Computed values

compound, symmetry, case, method, remark, result, measured
ZrPtS₄ (zirconium platinum sulfide), "P2/m, no. 10", +6.75% shear strain between [010] and [001], LDA (VWN), -, calculated min. direct gap 0.699 eV, -
NbMoCN, "P3m1, no. 156", -2.4% biaxial strain in the (0001) plane, DFT-PBE, -, a-axis length 2.863 angstrom; unit-cell parameter c 5.851 angstrom; theoretical density 8.590 g/cc; mean nearest-neighbour distance 2.187 angstrom; shortest center-to-vertex distance in the Mo coordination polyhedron 2.161 angstrom; longest center-to-vertex distance in the Mo coordination polyhedron 2.207 angstrom, -
SiC2, P-3m1, "+1% biaxial strain in the (0001) plane, other dimensions held", DFT-PBEsol, without LO-TO splitting, highest-frequency Γ mode without LO–TO splitting 1167 cm^-1, -
intermetallic MnCoPd₃Fe₃, "Pmm2, no. 25", -, SevenNet-l3i5 (machine-learned potential), -, average volume per atom 13.5 Å^3/atom, -
Mg₄SnSiO₈, "C2/m, no. 12", -, rigid-ion Morse (force field), -, bulk modulus K 147 GPa, -
vanadium dioxide(R), -, -, DFT-PBE, -, average volume per atom 10.0 Å^3/atom, volume 9.77 Å³/atom (diffraction)
β-magnesium diphosphate, "C2/m, no. 12", -1.6% biaxial strain in the (001) plane, DFT-PBEsol, -, E(ε) − E(0) 3.618 meV atom⁻¹; mean in-plane normal stress in the tension-positive convention -3.130 GPa, -
Cs₂PbSnI₆ (cesium lead tin iodide), "P4/m, no. 83", -, SevenNet-l3i5 (machine-learned potential), -, lowest zone-center optical phonon frequency (negative if imaginary) -52.35 cm^-1, -
Ba₃HfTi₂O₉ (barium hafnium titanium oxide), "Amm2, no. 38", -, SevenNet-l3i5 (machine-learned potential), -, average volume per atom 14.1 Å^3/atom, -
Sr₂HfZrO₆ (strontium hafnium zirconium oxide), "Amm2, no. 38", at 12 GPa, DFT (LDA), -, calculated min. direct gap 3.684 eV, -
TiNbAlC (titanium niobium aluminum carbide), "P-3m1, no. 164", P-3m1 order with 17% unlike pairs, DFT-PBEsol, -, formation energy from the elements -0.69 eV/atom, -
intermetallic MgHfSc₂, "Pmm2, no. 25", at 8 GPa, DFT (LDA), -, mean density of states in a window of roughly ±0.2 eV centred on E_F 1.257 states/eV per atom, -
PtPdGeSi, "Pm, no. 6", -1% uniaxial strain along [100], DFT (LDA), -, mean density of states in a window of roughly ±0.2 eV centred on E_F 0.246 states/eV per atom, -
intermetallic BaIn₂, "P4/nmm, no. 129", "-4.5% uniaxial strain along [110], other dimensions held", DFT-r2SCAN, -, calculated E_g 0.00 eV, -
GeHf₅N₈, "I-4, no. 82", -, PET-OMat-S (machine-learned potential), -, Hill-averaged shear modulus G_H 31.18 GPa; VRH Young's modulus 85.22 GPa; single-crystal elastic constant C11 136.5 GPa; single-crystal elastic constant C12 129.6 GPa; single-crystal elastic constant C13 63.88 GPa; single-crystal elastic constant C33 174.0 GPa, -
NaLiTa₂O₆ (sodium lithium tantalum oxide), "R3, no. 146", -, vdW-DF, doubtful, electron effective mass m* 0.86 m_e, -
NaLiB₂F₈, "Amm2, no. 38", +0.5% biaxial strain in the (010) plane, DFT-PBEsol, -, average volume per atom 11.4 Å^3/atom, -
Co₂NiSi₆ (cobalt nickel silicide), "P-3m1, no. 164", -, DFT-PBEsol, -, a-axis length 3.773 angstrom; unit-cell parameter c 9.190 angstrom; theoretical density 5.058 g/cc; mean nearest-neighbour distance 2.283 angstrom; shortest center-to-vertex distance in the Ni coordination polyhedron 2.317 angstrom; longest center-to-vertex distance in the Ni coordination polyhedron 2.360 angstrom, -
chromium trichloride, -, two-dimensional crystal, DFT (LDA), -, max. atomic spin moment m_s 2.708 Bohr magnetons, -
matlockite-type bismuth oxide iodide, -, +1.6% biaxial strain in the (001) plane, PBE+D3(BJ), -, a-axis length 4.065 angstrom; unit-cell parameter c 8.952 angstrom; theoretical density 7.899 g/cc; mean nearest-neighbour distance 2.708 angstrom; shortest center-to-vertex distance in the I coordination polyhedron 3.389 angstrom; longest center-to-vertex distance in the I coordination polyhedron 4.224 angstrom, "unstrained BiOI (P4/nmm): density 7.922 g/cm³; unstrained BiOI (tetragonal, P4/nmm): a = 3.984, c = 9.128 Å"
Al₄AsN₃, "P-43m, no. 215", -, SevenNet-0 (machine-learned potential), -, formation energy from the elements -0.78 eV/atom, -
TaTiC (tantalum titanium carbide), "P-3m1, no. 164", -, DFT-PBEsol, -, average volume per atom 13.2 Å^3/atom, -
intermetallic LaCuZn, "Imm2, no. 44", -, PBE+D3(BJ), -, Debye temperature (elastic) 189.9 K, -
Hf₅CN₄, "R-3m, no. 166", -, DFT-r2SCAN, doubtful: it includes the strain energy of another functional's geometry, formation energy from the elements -1.85 eV/atom, -